First-principles data

* hexagonal InGaO3, +1.6% strain applied along the [0001] axis: GGA-PBEsol volume 11.7 Å³ per atom [experimental value: unstrained InGaO3 (P63/mmc): volume = 11.42 Å³/atom (diffraction)]
* BN (space group P-6m2), at 1.5 GPa: GFN1-xTB (tight binding) volume 8.5 Å³ per atom [experimental value: BN (F-43m) at ambient pressure: volume = 5.91 Å³/atom (diffraction)]
* Cs2PtC2 (space group #164): HSE06 hybrid DFT calculated smallest direct gap 1.939 eV
* 3C-carborundum: GGA-PBEsol formation energy -0.27 eV per atom [experimental value: formation enthalpy = -65.3 kJ/mol (cubic, beta, 298.15 K)]
* GaBNP (space group #156), ε_biax = +3.6% in the (0001) plane, all other strains zero: MACE-MPA-0+D3(BJ) (machine-learned potential) energy relative to the unstrained cell 24.69 meV/atom, mean in-plane stress, positive in tension 8.767 GPa
* ZrTiC (space group #160): GGA-PBE density of states within about 0.2 eV of the Fermi level 0.563 states/eV per atom, mean Fermi velocity 3.166 10⁵ m/s
* alpha-hafnium metal, ε_biax = +2% in the (0001) plane, all other strains zero: GGA-PBEsol resistivity times mean free path, ρλ (in the basal plane) 14.25 10⁻¹⁶ Ω m², resistivity times mean free path, ρλ (along c) 12.09 10⁻¹⁶ Ω m², energy relative to the unstrained cell 13.73 meV/atom, mean in-plane stress, positive in tension 4.892 GPa
* Ru3Al (space group #223): PET-OMAD-S (machine-learned potential) volume 13.7 Å³ per atom